Simulation summary

(001) tetragonal C3TaZr2 surface (#139), 6.9 Å thick film by PBE => average DOS within approximately ±0.2 eV of the Fermi level 0.282 states/eV per atom
(11-20) trigonal AlN2W surface (#156), 8.9 Å thick film by rSCAN => average DOS within approximately ±0.2 eV of the Fermi level 0.252 states/eV per atom
(001) monoclinic Bi2Ni3Sn2 surface (#12), 10.5 Å thick film by r²SCAN => average DOS within approximately ±0.2 eV of the Fermi level 0.481 states/eV per atom
PbGeCSi (R3m), (11-20) surface, 7.6 Å film by PBEsol (remark: doubtful) => average DOS within approximately ±0.2 eV of the Fermi level 0.161 states/eV per atom
umangite (Cu3Se2) by PBEsol => average DOS within approximately ±0.2 eV of the Fermi level 0.813 states/eV per atom
(111) cubic Bi3Sr surface (#221), 5.8 Å thick film by PBEsol => average DOS within approximately ±0.2 eV of the Fermi level 0.630 states/eV per atom
(110) tetragonal CNSc2 surface (#123), 4.6 Å thick film by PBE => average DOS within approximately ±0.2 eV of the Fermi level 0.572 states/eV per atom
(110) tetragonal HfN3Ti2 surface (#139), 6.5 Å thick film by WC => average DOS within approximately ±0.2 eV of the Fermi level 0.357 states/eV per atom
rock-salt NbC (Fm-3m), (001) surface, 4.4 Å film by PBE => average DOS within approximately ±0.2 eV of the Fermi level 0.360 states/eV per atom
(110) cubic CoCu2 surface (#225), 5.9 Å thick film by PBEsol => average DOS within approximately ±0.2 eV of the Fermi level 1.545 states/eV per atom, spin polarisation near the Fermi level -72.42 %, maximum local spin moment 1.794 μ_B
YRu2Si2 (I4/mmm), (100) surface, 4.1 Å film by r²SCAN => average DOS within approximately ±0.2 eV of the Fermi level 0.918 states/eV per atom
orthorhombic SeTi (#62) by r²SCAN => average DOS within approximately ±0.2 eV of the Fermi level 0.491 states/eV per atom
(0001) α-O3Ti2 surface, 9.3 Å thick film by AM05 => average DOS within approximately ±0.2 eV of the Fermi level 1.026 states/eV per atom
Heusler Co2MnSi (#225) by r2SCAN+rVV10 => average DOS within approximately ±0.2 eV of the Fermi level 0.276 states/eV per atom, average Fermi velocity 5.675 10⁵ m/s, spin polarisation near the Fermi level 99.50 %, maximum local spin moment 3.053 μ_B [experiment: ordered moment = 3.57 μB (Heusler, for Mn)]
(11-20) hexagonal Cr2P3W surface (#187), 6.2 Å thick film by PBE (remark: doubtful) => average DOS within approximately ±0.2 eV of the Fermi level 1.010 states/eV per atom
Au (Fm-3m), (111) surface, 18.8 Å film by PBEsol => average DOS within approximately ±0.2 eV of the Fermi level 0.294 states/eV per atom
(10-10) trigonal N3Ti2Zr surface (#164), 10.7 Å thick film by PBEsol => average DOS within approximately ±0.2 eV of the Fermi level 0.479 states/eV per atom
(11-20) rhombohedral C4HfNb2V surface (#160), 7.9 Å thick film by r²SCAN => average DOS within approximately ±0.2 eV of the Fermi level 0.377 states/eV per atom
Zr2NC (R-3m) by PW91 => average DOS within approximately ±0.2 eV of the Fermi level 0.259 states/eV per atom, average Fermi velocity 7.990 10⁵ m/s
Mn2AlB2 MAB phase (Cmmm) by LDA => average DOS within approximately ±0.2 eV of the Fermi level 0.537 states/eV per atom, spin polarisation near the Fermi level 22.10 %, maximum local spin moment 0.405 μ_B [experiment: ordered moment = 0.71 μB (for Mn, 1.6 K, neutron powder diffraction)]
(001) cubic MnSe surface (#225), 13.1 Å thick film by RPBE (remark: not the ground state) => average DOS within approximately ±0.2 eV of the Fermi level 0.607 states/eV per atom, spin polarisation near the Fermi level -5.29 %, maximum local spin moment 4.137 μ_B
(100) monoclinic NbTa5 surface (#10), 8.5 Å thick film by r²SCAN => average DOS within approximately ±0.2 eV of the Fermi level 1.236 states/eV per atom
monoclinic Mo2NbS8W (#6), atomically thin sheet, 2 layers thick by PBE+D3(BJ) => average DOS within approximately ±0.2 eV of the Fermi level 0.316 states/eV per atom
TaCoSb (F-43m), (110) surface, 10.5 Å film by r2SCAN+rVV10 (remark: doubtful) => average DOS within approximately ±0.2 eV of the Fermi level 0.385 states/eV per atom